Computed values

## Ca(SCN)2 (C2/m, #12)
TASK results
calculated E_gap: 4.03 eV

## Na2SrSnS4 (I-42m, #121)
hybrid DFT (HSE06) results
calculated E_gap: 3.48 eV
measured: Na2SrSnS4 (R3c): optical gap 3.12 eV (at an unstated temperature, from the absorption edge)

## Sr2(CO3)(SO3) (Pm)
DFT (r2SCAN) results
calculated E_gap: 5.22 eV

## β-Ag2CdI4 (I-4, #82)
hybrid DFT (HSE06) results
calculated E_gap: 2.86 eV

## RbCaBi (P4/nmm)
DD-RSH-CAM with spin-orbit coupling results
calculated E_gap: 1.51 eV

## Hf2ZnH2 (I4/mmm, #139)
DFT (r2SCAN) results
calculated E_gap: 0.00 eV

## WGa2Ge (P42/mnm, #136)
DFT (PBE) results
calculated E_gap: 0.00 eV

## LiBr3·2H2O (P1)
r2SCAN+rVV10 results
calculated E_gap: 2.48 eV

## AgP8I (P-1, #2)
hybrid DFT (HSE06) results
calculated E_gap: 1.41 eV

## CuReO3F2 (P21/m)
DFT (r2SCAN) results
calculated E_gap: 0.41 eV

## Li2PtH (R-3m, #166)
DFT (r2SCAN) results
calculated E_gap: 0.00 eV

## GaSe (P2/m, #10)
r2SCAN+rVV10 results
calculated E_gap: 1.51 eV
measured: GaSe (β): band gap 2.1 eV (single crystal)

## Ni2Ge (Pnma, #62)
DFT (r2SCAN) results
calculated E_gap: 0.00 eV

## Sr2GaH7 (P42/m, #84)
hybrid DFT (HSE06) results
calculated E_gap: 2.95 eV

## zircon-type ScAsO4 (I41/amd)
DFT (r2SCAN) results
calculated E_gap: 4.70 eV

## Sr9In5 (P4/mmm, #123)
DFT (PBEsol) results
calculated E_gap: 0.00 eV